{"formula": "SnGeSe2", "sg": "Pmc21, No. 26", "xc": "r2SCAN", "calculated width of the largest electronic gap close to EF [eV]": 0.954, "calculated E_LUMO − E_HOMO [eV]": 0.954}
{"formula": "Ga3Al3P5As", "sg": "Pmm2, No. 25", "case": "S_P (site 1 of 3), substitution level 1/10", "xc": "PBE+D3", "calculated width of the largest electronic gap close to EF [eV]": 1.081, "calculated E_LUMO − E_HOMO [eV]": 0.000}
{"formula": "Sb4SSe3Te2", "sg": "P1, No. 1", "xc": "PBE0@PBE", "calculated width of the largest electronic gap close to EF [eV]": 1.078, "calculated E_LUMO − E_HOMO [eV]": 1.078}
{"formula": "W4Se7Te", "sg": "Pm", "case": "neutral Te-on-Se antisite (site 7 of 7), 24-atom cell", "xc": "rSCAN", "calculated width of the largest electronic gap close to EF [eV]": 0.804, "calculated E_LUMO − E_HOMO [eV]": 0.804}
{"formula": "In2GeSiO7", "sg": "Cm, No. 8", "case": "neutral V_O (site 2 of 5), 33-atom supercell", "xc": "HSE06@PBE", "calculated width of the largest electronic gap close to EF [eV]": 3.113, "calculated E_LUMO − E_HOMO [eV]": 3.113}
{"formula": "Al2NP", "sg": "P3m1", "case": "neutral P vacancy, under -2% of biaxial strain in the (0001) plane (on the ordered crystal's own axes), 36-atom cell", "xc": "LAK", "calculated width of the largest electronic gap close to EF [eV]": 0.415, "calculated E_LUMO − E_HOMO [eV]": 0.415}
{"formula": "GeSi3", "sg": "Cm, No. 8", "xc": "SCAN", "calculated width of the largest electronic gap close to EF [eV]": 0.289, "calculated E_LUMO − E_HOMO [eV]": 0.289}
{"formula": "In3GaAlSb5", "sg": "Cm, No. 8", "case": "Pb_In (site 1 of 3), substitution level 1/9", "xc": "mBJ", "calculated width of the largest electronic gap close to EF [eV]": 0.266, "calculated E_LUMO − E_HOMO [eV]": 0.000}
{"formula": "WSSe", "sg": "P-6m2, No. 187", "case": "neutral V_S (site 2 of 2), 48-atom supercell", "measured": "WSSe (P3m1): optical gap = 1.89 eV (film, 1 layer, 4 K, reflectance contrast and photoluminescence)", "xc": "PBE0@PBE", "calculated width of the largest electronic gap close to EF [eV]": 1.487, "calculated E_LUMO − E_HOMO [eV]": 1.487}
{"formula": "MgZn3O4", "sg": "P3m1, No. 156", "case": "Cu_Mg, substitution level 1/4", "measured": "Mg0.25Zn0.75O (alloy, wurtzite, P63mc): band gap = 3.8 eV (film, 300 K, optical absorption)", "xc": "HSE06", "remark": "doubtful", "calculated width of the largest electronic gap close to EF [eV]": 2.773}
{"formula": "Zn2SeS", "sg": "P3m1, No. 156", "case": "Mg_Zn (next to 3 S and 1 Se), substitution level 1/16", "xc": "PBE0", "calculated width of the largest electronic gap close to EF [eV]": 3.355, "calculated E_LUMO − E_HOMO [eV]": 3.355}
{"formula": "Ge5Si", "sg": "P21, No. 4", "case": "neutral Ge_Si, 24-atom supercell", "xc": "HSE03", "calculated width of the largest electronic gap close to EF [eV]": 0.772, "calculated E_LUMO − E_HOMO [eV]": 0.772}